Simulation summary

orthorhombic InGa3As2P2 (Amm2, No. 38) was studied in r²SCAN, where its mass density equals 4.871 g/cm^3, its average distance from each atom to its closest neighbor equals 2.426 angstrom, its a equals 3.998 angstrom, its b equals 8.036 angstrom, its length of lattice vector c equals 11.37 angstrom and its average distance d_avg from P to the 4 nearest atoms equals 2.429 angstrom.
Within r²SCAN, trigonal CsIn5Bi2 (P3m1, No. 156) is found to have a mass density of 6.339 g/cm^3, an average distance from each atom to its closest neighbor of 3.136 angstrom, an a of 5.590 angstrom, a length of lattice vector c of 10.89 angstrom and an avg. 1NN shell distance (In site) of 3.417 angstrom.
ThSi2-type BaGe2 was studied in r²SCAN, where its mass density equals 5.543 g/cm^3, its average distance from each atom to its closest neighbor equals 2.775 angstrom, its a equals 4.797 angstrom, its length of lattice vector c equals 14.71 angstrom and its average Ge-site bond length (3 nearest neighbors) equals 2.613 angstrom. Experiment gives it a density of 5.6 g/cm³ (alpha-ThSi2 type, high-pressure phase, measured density) and a = 4.769, c = 14.737 Å.
trigonal In2Al4P5As (P3m1, No. 156) was studied in r²SCAN, where its mass density equals 3.477 g/cm^3, its average distance from each atom to its closest neighbor equals 2.399 angstrom, its a equals 3.995 angstrom, its length of lattice vector c equals 19.60 angstrom and its average In-site bond length (4 nearest neighbors) equals 2.524 angstrom.
TiPt3S3Se5 (Pm) was studied in r2SCAN+D3(BJ), where its mass density equals 7.449 g/cm^3, its average distance from each atom to its closest neighbor equals 2.430 angstrom, its a equals 6.180 angstrom, its b equals 3.608 angstrom, its length of lattice vector c equals 11.24 angstrom and its β angle of the conventional unit cell equals 90.88 deg.
rhombohedral Pb2IrBiO6 (R-3, No. 148) was studied in GGA-PBEsol, where its mass density equals 10.57 g/cm^3, its average distance from each atom to its closest neighbor equals 2.112 angstrom, its a equals 6.036 angstrom, its length of lattice vector c equals 13.62 angstrom and its average Pb-site bond length (12 nearest neighbors) equals 2.942 angstrom.
Within GGA-PBEsol, tetragonal NbPb2CGe2 (I-4m2, No. 119) is found to have a mass density of 8.245 g/cm^3, an average distance from each atom to its closest neighbor of 2.413 angstrom, an a of 3.419 angstrom, a length of lattice vector c of 22.90 angstrom and an average Nb-site bond length (4 nearest neighbors) of 2.582 angstrom.
Within r²SCAN, tetragonal ZrNi2B2 (I4/mmm, No. 139) is found to have a mass density of 7.432 g/cm^3, an average distance from each atom to its closest neighbor of 2.090 angstrom and an average distance d_avg from Zr to the 16 nearest atoms of 2.682 angstrom.
Within r²SCAN, MgCd4S2Se3 (R3m) is found to have a mass density of 4.785 g/cm^3, an average distance from each atom to its closest neighbor of 2.579 angstrom, an a of 4.232 angstrom, a length of lattice vector c of 52.02 angstrom and an average Cd-site bond length (4 nearest neighbors) of 2.610 angstrom.
Within rVV10, GeCl2 (P212121) is found to have a mass density of 2.943 g/cm^3, an average distance from each atom to its closest neighbor of 2.471 angstrom, an a of 5.953 angstrom, a b of 6.624 angstrom, a length of lattice vector c of 8.215 angstrom and an avg. 1NN shell distance (Cl site) of 2.477 angstrom.
trigonal Ni2CuMg3 (P-3m1, No. 164) was studied in r²SCAN, where its mass density equals 4.956 g/cm^3, its average distance from each atom to its closest neighbor equals 2.622 angstrom, its a equals 4.311 angstrom, its length of lattice vector c equals 5.284 angstrom and its avg. 1NN shell distance (Mg site) equals 2.780 angstrom.
Sn2PtS4Se2 (P3m1) was studied in r2SCAN+D3(BJ), where its mass density equals 5.885 g/cm^3, its average distance from each atom to its closest neighbor equals 2.543 angstrom, its a equals 3.675 angstrom, its length of lattice vector c equals 17.33 angstrom and its average Sn-site bond length (6 nearest neighbors) equals 2.598 angstrom.
Within r²SCAN, monoclinic Sn4GeSi3 (Cm, No. 8) is found to have a mass density of 4.752 g/cm^3, an average distance from each atom to its closest neighbor of 2.609 angstrom, an a of 14.17 angstrom, a b of 4.278 angstrom, a length of lattice vector c of 7.397 angstrom and a β angle of the conventional unit cell of 100.1 deg.
hexagonal TeAsI (P6_3mc, No. 186) was studied in HSE06+D3, where its mass density equals 5.768 g/cm^3, its average distance from each atom to its closest neighbor equals 2.857 angstrom, its a equals 4.014 angstrom, its length of lattice vector c equals 13.59 angstrom and its average I-site bond length (3 nearest neighbors) equals 3.017 angstrom.
rhombohedral ZnHfO3 (R-3, No. 148) was studied in r²SCAN, where its mass density equals 8.406 g/cm^3, its average distance from each atom to its closest neighbor equals 2.032 angstrom, its a equals 5.334 angstrom, its length of lattice vector c equals 14.04 angstrom and its average Zn-site bond length (6 nearest neighbors) equals 2.162 angstrom.
Within r²SCAN, Lu2AgO2 (I4/mmm) is found to have a mass density of 9.640 g/cm^3, an average distance from each atom to its closest neighbor of 2.400 angstrom and an average distance d_avg from Lu to the 4 nearest atoms of 2.183 angstrom.
Within HSE06, cubic Li3VTe4 (P-43m, No. 215) is found to have a mass density of 3.355 g/cm^3, an average distance from each atom to its closest neighbor of 2.593 angstrom and an average Li-site bond length (4 nearest neighbors) of 2.760 angstrom.
Within r2SCAN+D3(BJ), rhombohedral MgPt3Se8 (R-3m, No. 166) is found to have a mass density of 7.875 g/cm^3, an average distance from each atom to its closest neighbor of 2.519 angstrom, an a of 7.458 angstrom, a length of lattice vector c of 16.30 angstrom and an average Se-site bond length (3 nearest neighbors) of 2.543 angstrom.
Within r²SCAN, RbIrS2 (R-3m) is found to have a mass density of 6.732 g/cm^3, an average distance from each atom to its closest neighbor of 2.620 angstrom, an a of 3.729 angstrom, a length of lattice vector c of 21.00 angstrom and an average Rb-site bond length (6 nearest neighbors) of 3.221 angstrom.
monoclinic HfSi2Ge3N8 (C2/m, No. 12) was studied in r²SCAN, where its mass density equals 6.710 g/cm^3, its average distance from each atom to its closest neighbor equals 1.908 angstrom, its a equals 10.03 angstrom, its b equals 5.811 angstrom, its length of lattice vector c equals 5.846 angstrom and its β angle of the conventional unit cell equals 124.9 deg.
rhombohedral Sr2BiNbO6 (R-3, No. 148) was studied in r²SCAN, where its mass density equals 6.425 g/cm^3, its average distance from each atom to its closest neighbor equals 2.129 angstrom, its a equals 6.006 angstrom, its length of lattice vector c equals 14.22 angstrom and its average Sr-site bond length (3 nearest neighbors) equals 2.488 angstrom.
Within HSE06, CsKH2Br4 (I422) is found to have a mass density of 3.103 g/cm^3, an average distance from each atom to its closest neighbor of 2.191 angstrom, an a of 7.656 angstrom, a length of lattice vector c of 9.014 angstrom and an avg. 1NN shell distance (Br site) of 1.700 angstrom.
Within rVV10, monoclinic Sn4Te5S (C2/m, No. 12) is found to have a mass density of 5.975 g/cm^3, an average distance from each atom to its closest neighbor of 3.005 angstrom, an a of 21.25 angstrom, a b of 4.258 angstrom, a length of lattice vector c of 7.452 angstrom and a β angle of the conventional unit cell of 109.4 deg.
Within r²SCAN, cubic MgGa (Pm-3m, No. 221) is found to have a mass density of 4.182 g/cm^3, an average distance from each atom to its closest neighbor of 2.894 angstrom, an a of 3.342 angstrom and an average Mg-site bond length (8 nearest neighbors) of 2.894 angstrom.